DFT results

SrPd2Al2 (space group I4/mmm) by r²SCAN, from the optical spectrum -> free-carrier plasma frequency ωp 5.68 eV
Tl2HgCdO4 (space group P4/mmm) by r²SCAN, from the optical spectrum -> free-carrier plasma frequency ωp 4.65 eV
3R-tantalum disulphide, wavelength: 633, thickness: 10 by r²SCAN, from the optical spectrum -> free-carrier plasma frequency ωp 3.00 eV; vs experimental value: TaS2 (P63/mmc): plasma energy 2.98 eV (single crystal, in the basal plane, in-plane reflectivity)
rock-salt LaTe (space group Fm-3m) by r²SCAN+rVV10, from the optical spectrum -> free-carrier plasma frequency ωp 5.04 eV
SrLa2B15H2 (space group I4/mmm), wavelength: 633, thickness: 10 by PBEsol, from the optical spectrum -> free-carrier plasma frequency ωp 3.84 eV
tetragonal tungsten silicide (space group I4/mmm) by r²SCAN, from the optical spectrum -> free-carrier plasma frequency ωp 2.72 eV; vs experimental value: plasma energy 1.8 eV (along c, optical)
K3C4S (space group P3m1) by r²SCAN+rVV10, from the optical spectrum -> free-carrier plasma frequency ωp 2.41 eV
Li3BC2 (space group C2/m) by r²SCAN, from the optical spectrum -> free-carrier plasma frequency ωp 5.26 eV
CuGe2AsTe (space group P21/c) by r²SCAN+rVV10, from the optical spectrum -> free-carrier plasma frequency ωp 3.33 eV
NaCu3S3 (space group P63/mmc) by r²SCAN, from the optical spectrum -> free-carrier plasma frequency ωp 3.61 eV
Pd2CuZn2Ga (space group Pmc21) by r²SCAN, from the optical spectrum -> free-carrier plasma frequency ωp 6.88 eV
GeTa2SbS4 (space group P-3m1) by r²SCAN, from the optical spectrum -> free-carrier plasma frequency ωp 4.73 eV
ZnIn22SnO32 (space group P-42m), wavelength: 555, thickness: 200 by PBEsol, from the optical spectrum -> free-carrier plasma frequency ωp 2.43 eV
Mg3TaO2N2 (space group P4/mmm) by r²SCAN, from the optical spectrum -> free-carrier plasma frequency ωp 4.78 eV
LaAl3Si4 (space group P-4m2) by r²SCAN, from the optical spectrum -> free-carrier plasma frequency ωp 4.16 eV
Co3NiSi8 (space group Pm-3m) by r²SCAN, from the optical spectrum -> free-carrier plasma frequency ωp 5.96 eV